{"formula": "monoclinic SnZnPd2La2", "sg": "Pc", "case": "-2.4% biaxial strain in the (100) plane", "xc": "DFT (PBEsol)", "volume [Å³ per atom]": 23}
{"formula": "rhombohedral TiVCN", "sg": "R3m", "xc": "DFT (PBEsol)", "volume [Å³ per atom]": 9}
{"formula": "MnSO4", "sg": "Cmcm", "case": "spins alternating (001) planes", "xc": "r2SCAN meta-GGA", "volume [Å³ per atom]": 12, "expt.": "MnSO4 (Cmcm): volume = 12.09 Å³/atom (diffraction)"}
{"formula": "NaWO3", "sg": "Pm-3m", "xc": "DFT (PBE)", "volume [Å³ per atom]": 12, "expt.": "volume = 11.50 Å³/atom (diffraction)"}
{"formula": "cubic TiGe", "sg": "F-43m", "xc": "MS2", "volume [Å³ per atom]": 24}
{"formula": "RuNiCu2", "sg": "Cm", "xc": "PET-OMat-S (machine-learned potential)", "volume [Å³ per atom]": 12}
{"formula": "orthorhombic ordered NiP0.5As0.5", "sg": "Amm2", "case": "Amm2 order with 39% unlike pairs", "xc": "DFT (PBE)", "volume [Å³ per atom]": 14}
{"formula": "orthorhombic Pb3C2Ge", "sg": "Cmc2_1", "xc": "DFT (PBE)", "volume [Å³ per atom]": 24}
{"formula": "trigonal Al2In4P3Sb3", "sg": "P3m1", "case": "+1.5% uniaxial strain along [0001]", "xc": "r2SCAN meta-GGA", "volume [Å³ per atom]": 29}
{"formula": "orthorhombic CoScB4", "sg": "Pbam", "xc": "DFT (PBE)", "volume [Å³ per atom]": 9}
{"formula": "tetragonal Pt3Fe", "sg": "P4/mmm", "case": "+1.5% biaxial strain in the (001) plane", "xc": "SevenNet-l3i5 (machine-learned potential)", "volume [Å³ per atom]": 15, "expt.": "unstrained Pt3Fe (Pm-3m): volume = 14.42 Å³/atom (diffraction)"}
{"formula": "cubic GaMnPt2", "sg": "Fm-3m", "xc": "r2SCAN meta-GGA", "volume [Å³ per atom]": 15}
{"formula": "Pb2SnRuO6", "sg": "P4/mmm", "xc": "SevenNet-0 (machine-learned potential)", "volume [Å³ per atom]": 13}
{"formula": "orthorhombic BaH2", "xc": "r2SCAN meta-GGA", "volume [Å³ per atom]": 19, "expt.": "volume = 18.54 Å³/atom (diffraction)"}
{"formula": "TiO2-II", "sg": "Pbcn", "case": "-0.8% uniaxial strain along [001]", "xc": "MACE-MPA-0 (machine-learned potential)", "volume [Å³ per atom]": 11, "expt.": "unstrained TiO2 (P42/mnm): volume = 10.39 Å³/atom (diffraction)"}
{"formula": "rhombohedral Co3IrSi8", "sg": "R-3m", "case": "at 7.5 GPa", "xc": "r2SCAN meta-GGA", "volume [Å³ per atom]": 13}